First-principles data

RPBE predicts that 211 MAX phase Ti2AlC has a polycrystalline shear modulus G of 110 GPa, an orientation-averaged Young's modulus of 257 GPa, an isotropic Poisson ratio ν of 0.172, an elastic constant C11 of 291 GPa, an elastic constant C12 of 58.6 GPa and an elastic constant C13 of 55.1 GPa. Measurements on Ti2AlC (P63/mmc) find a shear modulus of 118.8 GPa (300 K, resonant ultrasound spectroscopy), a Young's modulus of 270 GPa (ceramic) and a Poisson's ratio of 0.169 (300 K, resonant ultrasound spectroscopy).

rVV10 gives B2 NiGa in Pm-3m an a of 2.934 Å. As measured, it has a = 2.879 Å (β, CsCl type).

r2SCAN gives L10 FePt a cell volume per atom of 14.0 Å³ per atom. As measured, it has a volume of 13.80 Å³/atom (diffraction).

RPBE gives delafossite LaCuO2 in R-3m a cell volume per atom of 18.9 Å³ per atom. Experimentally, it has a volume of 18.10 Å³/atom (diffraction).

RPBE gives ilmenite-type NaBiO3 a cell volume per atom of 15.8 Å³ per atom. When NaBiO3 (R-3) is measured, the volume is 14.31 Å³/atom (diffraction).

PBE gives tetragonal TiRh an a of 2.966 Å and a c lattice constant of 3.408 Å. In the lab, it shows a = 2.951, c = 3.354 Å (diffraction).

r2SCAN0 gives AuBe5-type ZrNi5 in F-43m an a of 6.752 Å. Experiment gives ZrNi5 (F-43m) a = 6.72 Å.

PBEsol, at 300 K with vibrations, on the crystal relaxed again in that gives α-BiB3O6 in C2 a cell volume per atom of 11.8 Å³ per atom. Measurements on it find a volume of 11.13 Å³/atom (diffraction).

r2SCAN+rVV10 predicts that KCu3S2 in C2/m has a computed direct gap Eg^dir of 0.83 eV. In the lab, KCu3S2 (C2/m) shows a band gap of 1.46 eV (powder, UV-vis absorption).

r2SCAN predicts that triclinic Ti4O7 in P-1 has an a of 5.617 Å, a length of lattice vector b of 6.885 Å, a c lattice constant of 7.160 Å, an α of 63.62 °, a unit-cell angle β of 70.73 ° and a γ of 75.08 °. Experimentally, it has a = 5.593 Å (X-ray diffraction, on the paper's own axes).

vdW-DF3-opt2 predicts that geikielite (MgTiO3) in R-3 has a computed band gap of 3.58 eV. When it is measured, the band gap is 3.7 eV (geikielite).

PBEsol gives 1T-ZrS2 a computed direct gap Eg^dir of 1.54 eV.